First-principles data

CuCo3 (P4/mmm, no. 123); PET-OMat-S (machine-learned potential); elastic constant C44: 123.5 GPa; polycrystalline Poisson's ratio ν (Hill average): 0.297; speed of sound (longitudinal, polycrystalline): 5.559 km s⁻¹; vt (polycrystal): 2.988 km s⁻¹; Debye temperature from elastic wave velocities: 445.1 K
Li4NCl (R-3m, no. 166), -1% biaxial strain in the (0001) plane; PET-OMAD-S (machine-learned potential); atomic volume: 12.2 A^3/atom
ordered In0.75Al0.25P (P-43m, no. 215); GW (G0W0@PBEsol); computed Eg^dir: 1.730 eV [measured: In0.75Al0.25P (alloy, P63mc): band gap 2.05 eV (nanostructure, 300 K, cathodoluminescence)]
Al4PBi2Sb (Pmm2, no. 25); rev-vdW-DF2 (remark: doubtful: the gap is so narrow that the bands may be inverted); harmonic average of the effective mass of holes over crystal directions: 0.071 m_0
Pd2Ni2SiGe3 (Pm); GGA-PBEsol; average DOS within approximately ±0.2 eV of the Fermi level: 0.352 states/eV per atom
SnGeSSe (R3m); r²SCAN (remark: doubtful); harmonic average of the effective mass of holes over crystal directions: 0.332 m_0
SnMgN2 (Pna21, no. 33); HSE06@PBE; computed Eg^dir: 2.208 eV [measured: SnMgN2 (alloy, Fm-3m): band gap 2.3 eV]
Fe2BiTiO6 (R3, no. 146); GGA-PBE; total magnetic moment per atom: 0.01 μB/atom
ordered Ga0.5Al1.5O3 (R-3, no. 148), R-3 order with 50% unlike pairs; GGA-PBE; atomic volume: 9.1 A^3/atom
InSc2YN4 (P2/m, no. 10); PET-OMat-S (machine-learned potential); arithmetic mean of the Voigt and Reuss shear moduli: 110.0 GPa; aggregate Young's modulus Y (VRH): 272.2 GPa
B3NP2 (Imm2, no. 44), +3% biaxial strain in the (100) plane; HSE06@PBE; computed Eg^dir: 1.614 eV
ZnSnSe2 (I4/mcm, no. 140); GGA-PBEsol; formation energy: -0.10 eV atom⁻¹
AuAl (Fd-3m); GGA-PBEsol; atomic volume: 16.8 A^3/atom
NiCu3 (R-3m), +1% biaxial strain in the (0001) plane; PW91; average DOS within approximately ±0.2 eV of the Fermi level: 0.533 states/eV per atom; ⟨vF⟩: 5.327 10⁵ m/s
calcite-type GaBO3 (R-3c, no. 167), +3% biaxial strain in the (0001) plane, other dimensions held; MACE-MPA-0 (machine-learned potential); ΔE vs. the undeformed cell: 24.66 meV per atom; average in-plane normal stress (+ tensile, − compressive): 13.60 GPa
ZrS2 (P-3m1, no. 164); r²SCAN; computed Eg^dir: 1.710 eV